tetragonal Mg-Zr-Ir-Zn compound MgZrIr4Zn2 in P4/mmm by DFT-r2SCAN => E_f -0.52 eV atom⁻¹
CsCu2F7 in C2/c by DFT-r2SCAN => E_f -1.92 eV atom⁻¹
tetragonal Y-Pd compound YPd3 in I4/mmm by DFT-r2SCAN => E_f -0.84 eV atom⁻¹ [experiment: YPd3 (Pm-3m): formation enthalpy = -0.819 eV per atom (give or take 0.067, by direct synthesis calorimetry)]
monoclinic Sr-Mg-Pt compound SrMg3Pt2 in C2/m by DFT-r2SCAN => E_f -0.73 eV atom⁻¹
monoclinic C14H14O2S in Pc by r2SCAN+rVV10 => E_f -0.14 eV atom⁻¹
monoclinic CaMgGe2S6 in C2/c by DFT-r2SCAN => E_f -1.00 eV atom⁻¹
triclinic SmMn(SeO3)2Cl in P-1 by r2SCAN+U => E_f -1.92 eV atom⁻¹
orthorhombic Ca-Cu-Zn compound Ca2CuZn5 in Cmcm by DFT-r2SCAN => E_f -0.22 eV atom⁻¹
monoclinic TlCuMnTeSe2 in P2_1/m by DFT-r2SCAN => E_f -0.45 eV atom⁻¹
monoclinic thallium tungsten bromide (Tl2WBr8) in C2/m by r2SCAN+rVV10 => E_f -0.60 eV atom⁻¹
hexagonal calcium nitride (Ca3N) in P6_3/mcm by r2SCAN+rVV10 => E_f -0.67 eV atom⁻¹
tetragonal Hf-Zn-Al compound Hf3Zn2Al in P4/mmm by DFT-r2SCAN => E_f -0.26 eV atom⁻¹
triclinic Mo-Ni-Rh compound Mo2NiRh9 in P-1 by DFT-r2SCAN => E_f -0.10 eV atom⁻¹
rhombohedral ordered K0.5Li0.5HgCl3 in R-3 by r2SCAN+rVV10 => E_f -1.37 eV atom⁻¹
hexagonal zirconium nickel arsenide (ZrNi2As) in P6_3/mmc by DFT-r2SCAN => E_f -0.67 eV atom⁻¹
C15 HfZn2 in Fd-3m by DFT-r2SCAN => E_f -0.29 eV atom⁻¹
hexagonal Na-Ca-Bi compound NaCaBi in P-62m by r2SCAN+rVV10 => E_f -0.84 eV atom⁻¹
triclinic Sc-Au-Ga compound ScAu8Ga2 in P-1 by DFT-r2SCAN => E_f -0.29 eV atom⁻¹
Sr3ZnGe2 in Pnma by DFT-r2SCAN => E_f -0.59 eV atom⁻¹
monoclinic TbYO2(OH)2 in Pm by DFT-r2SCAN => E_f -2.87 eV atom⁻¹
monoclinic lead iron chloride (PbFe2Cl6) in C2/c by r2SCAN+U+rVV10 => E_f -1.17 eV atom⁻¹
orthorhombic La-Fe-Au compound La6Fe2Au in Immm by DFT-r2SCAN => E_f -0.09 eV atom⁻¹
monoclinic Pu2(CN2)3 in C2/m by DFT-r2SCAN => E_f -0.75 eV atom⁻¹
rhombohedral Sc-Mg compound Sc3Mg8 in R-3m by DFT-r2SCAN => E_f -0.02 eV atom⁻¹